First-principles data

ZrSnS4 [#164]
functional: HSE06@PBE
calculated band gap: 1.77 eV

1T-HfS2 [P-3m1], -2% uniaxial strain along [1-100]
functional: HSE06@PBE
calculated band gap: 1.66 eV
expt.: unstrained HfS2 (P-3m1): band gap = 1.9 eV

Li2CdZnF6 [#146], uniaxial [11-20] strain of +2.4%
functional: WC
calculated band gap: 4.00 eV

HfTiGe2 [#51], +3.6% isotropic strain within the (001) plane
functional: LDA
calculated band gap: 0.00 eV

NbMoReWS8 [Pmm2], -2% biaxial strain in the (010) plane
functional: r2SCAN+rVV10
calculated band gap: 0.00 eV

Cd2Zn3S3Se2 [#160], uniaxial [0001] strain of -1.5%
functional: r²SCAN
calculated band gap: 1.82 eV

Sr2HfZrO6 [#124]
functional: HSE06@PBE
calculated band gap: 5.64 eV

Sr2ZrTiO6 [#25]
functional: TASK
calculated band gap: 3.51 eV

Ti3Nb2WN6 [#65]
functional: PBE
calculated band gap: 0.00 eV

Pb2HgI6 [P3m1]
functional: HSE06@PBE
calculated band gap: 1.93 eV

Hf3TiO8 [#115], external pressure of 12 GPa
functional: HSE03
calculated band gap: 3.66 eV

Bi3Sb [R3m], +1.5% biaxial strain in the (0001) plane
functional: PBEsol+D3(BJ)
calculated band gap: 0.00 eV

SrAl2TiO6 [P4/mmm]
functional: PBEsol0
calculated band gap: 1.92 eV

cubic hafnium monoboride
functional: vdW-DF-cx
calculated band gap: 0.00 eV
expt.: band gap = 0 eV (cubic, a metal, no gap)

In2PAs [#8], +1.6% isotropic strain within the (001) plane
functional: HSE06
remark: doubtful: the step to a band edge, which was taken from another method's bands, may not hold here
calculated band gap: 0.51 eV

K5SnAs3 [#14], -0.5% isotropic strain within the (001) plane
functional: HSE06@PBE
calculated band gap: 1.26 eV

Sr2GaTaO6 (strontium gallium tantalate) [#87], uniaxial [001] strain of -3%
functional: HSE06@PBE
calculated band gap: 5.99 eV

AlBSb2 [#51]
functional: HSE06
calculated band gap: 0.00 eV

Fe5Co2Pd3 [#123]
functional: LDA
calculated band gap: 0.00 eV

In3PAs2 [#25], +2% isotropic strain within the (001) plane
functional: PBEsol
calculated band gap: 0.00 eV
expt.: unstrained In3PAs2 (alloy, F-43m): band gap = 0.7 eV (0 K, transmission edge and photoluminescence)

HfSi2O6 [#21], external pressure of 3 GPa
functional: PBEsol
calculated band gap: 5.01 eV

CO2 (carbon dioxide) [#5], -4.5% isotropic strain within the (001) plane
functional: PBEsol
calculated band gap: 7.61 eV

InGaSe2 [R3m], +3.6% uniaxial strain along [11-20], other dimensions held
functional: PBE+D3(BJ)
remark: doubtful: the gap is so narrow that the bands may be crossed or inverted
calculated band gap: 0.14 eV

PbSb2O6-type nickel(II) antimonate
functional: PBEsol
remark: doubtful
calculated band gap: 0.72 eV
expt.: NiSb2O6 (tetragonal trirutile, P42/mnm): band gap = 3.2 eV (powder, nanostructure, UV-vis absorption)